Computed values

As measured, Cs2SnCl6 (cubic vacancy-ordered perovskite, Fm-3m) has an optical gap of 4.4 eV (powder, optical absorption). With r²SCAN, we obtain for trigonal cesium chlorostannate in P-3m1, No. 164 a computed width of the largest electronic gap close to EF of 3.169 eV and a computed HOMO-LUMO energy gap ΔEHL of 3.169 eV.